DFT results

Hf<sub>3</sub>MgN [Pm-3m] | DFT (PBEsol) (remark: without LO-TO splitting) | highest Γ-point phonon frequency 549 cm^-1
IrPt5 [C2/m], at 4 GPa | HSE12 | average volume per atom 14.7 Å^3/atom
keatite (silica) [P4<sub>3</sub>2<sub>1</sub>2], [001], [110] shear strain component = +3.6% | DFT (PBEsol) (remark: doubtful) | hole effective mass (harmonic mean over directions) 3.335 m_e
scheelite-type calcium molybdate [I4<sub>1</sub>/a] | HISS | computed E<sub>g</sub> (direct) 5.577 eV; vs expt.: band gap = 4.76 eV (single crystal, optical absorption edge)
hafnium titanate [P-42<sub>1</sub>m], (001) in-plane biaxial strain of +1.6% | PET-MAD-S 1.6 (machine-learned potential) | strain energy 6.432 meV atom⁻¹ | mean in-plane stress (negative in compression) 5.478 GPa
CsBrF<sub>2</sub> [R-3m], lattice parameters set to CsClF<sub>2</sub> values | HSE06 hybrid DFT (remark: doubtful: it relaxed to a cell whose proportions differ from the given one's by over 8%) | m<sub>e</sub>* 1.05 m_e
cubic TaBiBa<sub>2</sub>O<sub>6</sub> | HSE06 hybrid DFT | computed band gap 3.69 eV; vs expt.: TaBiBa2O6 (R-3): band gap = 3.2 eV (film, 40 nm, optical absorption)
Sr2CaPBi [P4/mmm, No. 123] | DFT (PBEsol) | stiffness matrix element C44 17.79 GPa | Poisson's ratio (Voigt–Reuss–Hill average) 0.215 | isotropic aggregate V<sub>P</sub> 3.966 km s⁻¹ | polycrystalline shear wave velocity 2.389 km s⁻¹ | θ<sub>D</sub>^el 240.7 K
manganese disulfide [P6<sub>3</sub>mc], moments alternating up-down-up-down | rev-vdW-DF2 | mean nearest-neighbour distance 2.322 Å
Sn<sub>4</sub>AgAu<sub>2</sub> [R-3m] | DFT (PBEsol) | average volume per atom 23.5 Å^3/atom
CdRhSr<sub>2</sub>N [P4/mmm], lattice parameters set to Sr<sub>2</sub>RhZnN values | r2SCAN meta-GGA | bulk modulus B 77 GPa
VSrO<sub>3</sub> [P2<sub>1</sub>/m] | B1WC | highest spin magnetic moment among all atomic sites 0.980 μ_B
Sn<sub>2</sub>Fe<sub>5</sub>Si [Cmmm], uniaxial ε_[010] = +3%, ε<sub>⊥</sub> = 0 | DFT (PBEsol) (remark: not the ground state) | DOS near E<sub>F</sub> (about ±0.4 eV) 1.073 states/eV per atom | spin polarization around the Fermi energy 9.89 % | highest spin magnetic moment among all atomic sites 2.566 μ_B | strain energy 7.987 meV atom⁻¹ | uniaxial normal stress (compression negative) 6.533 GPa
V<sub>2</sub>CrCN<sub>2</sub> [I4/mmm] | HSE06 hybrid DFT (remark: not the ground state; doubtful) | highest spin magnetic moment among all atomic sites 2.558 μ_B
PdS<sub>2</sub>Br<sub>6</sub> [P-1], lattice parameters set to PdSe<sub>2</sub>Br<sub>6</sub> values | r2SCAN+D3(BJ) | m<sub>e</sub>* 1.76 m_e
BeHg<sub>3</sub>S<sub>2</sub>Se<sub>2</sub> [Cmm2] | B1WC | strong-absorption edge at α = 10 × 10⁴ cm⁻¹ 2.454 eV | reflectivity R(λ = 589 nm) 25.42 % | refractive index n (λ = 589 nm) 3.009 | imaginary part of the refractive index at 589 nm 0.258 | refractive index n (λ = 193 nm) 2.184 | imaginary part of the refractive index at 193 nm 1.413
NiRu<sub>2</sub>IrLa<sub>2</sub> [C2/m] | optB88-vdW | DOS near E<sub>F</sub> (about ±0.2 eV) 0.867 states/eV per atom
Mg<sub>6</sub>YLu [P4/mmm], lattice parameters set to LuYIn<sub>6</sub> values | DFT-LDA (remark: doubtful) | DOS near E<sub>F</sub> (about ±0.2 eV) 0.887 states/eV per atom
In<sub>2</sub>PdRh [Pm-3m] | HSE06 hybrid DFT | DOS near E<sub>F</sub> (about ±0.4 eV) 0.401 states/eV per atom
HfRh5 [Cmmm], at 4 GPa | r2SCAN meta-GGA | a-axis length 3.846 Å | unit cell dimension b 11.68 Å | unit-cell parameter c 3.849 Å | density ρ 13.31 g cm⁻³ | mean nearest-neighbour distance 2.693 Å | minimum first-shell distance around Hf 2.721 Å
In4PAs2Sb [P-4m2] | r2SCAN0 | computed band gap 1.12 eV
AlPd<sub>7</sub> [I4/mmm] | r2SCAN meta-GGA | DOS near E<sub>F</sub> (about ±0.2 eV) 1.046 states/eV per atom
SrRh2Ga2 [Fddd] | HSE06 hybrid DFT (remark: doubtful: it includes the strain energy of another functional's geometry) | formation enthalpy -0.86 eV atom⁻¹
Ga<sub>8</sub>As<sub>7</sub>Sb [R3] | MACE-MPA-0+D3(BJ) (machine-learned potential) | average volume per atom 21.7 Å^3/atom